| Crystal | Space group | Method | Remark | Result | expt. |
|---|---|---|---|---|---|
| Tb2Cu3Cr3Te6 | P-3m1 | r2SCAN meta-GGA | 4f moments left out; the magnetic order is undecided | magnetic moment 0.30 μB/atom | - |
| WBe2C2 | P6_3/mmc | r2SCAN meta-GGA | - | density 9.29 g/cm³; energy above competing phases 28 meV/atom; cohesive energy 6.37 eV/atom | - |
| La8Fe4Ti4GeAsP2N12 (001) surface | Pmm2 | r2SCAN meta-GGA | - | surface energy 1.31 J/m2 | - |
| CoFe2ScIn2AlO10 | R3m | r2SCAN+U | - | largest atomic moment 3.81 μB; magnetisation 0.00 T; lead of parallel spins over the best other order -152 meV per magnetic atom | - |
| Ti2SiAs | Cmcm | r2SCAN meta-GGA | - | volume 15.9 Å³/atom | - |
| Ti2CrGe | F-43m | r2SCAN meta-GGA | - | volume 15.2 Å³/atom | - |
| GaHfF7 | P2_1/c | r2SCAN+rVV10 | - | formation energy -3.59 eV/atom | - |
| ScV6O8 | I-42m | r2SCAN meta-GGA | - | density 5.17 g/cm³; energy above competing phases 88 meV/atom; cohesive energy 6.17 eV/atom; states at Fermi level 0.62 per eV per atom | - |
| Cd3(BO3)2 | R-3c | r2SCAN meta-GGA | - | theoretical least direct gap 2.36 eV | - |
| HgNiO2 | R-3m | r2SCAN+U | - | bulk modulus 128 GPa | - |
| Ho2OsAl3 | P6_3/mmc | r2SCAN meta-GGA | 4f levels left out | theoretical band gap 0.00 eV | - |
| MgSnN2 | Pna2_1 | HSE06 hybrid DFT | - | theoretical band gap 2.27 eV | MgSnN2 (alloy, Fm-3m): band gap 2.3 eV |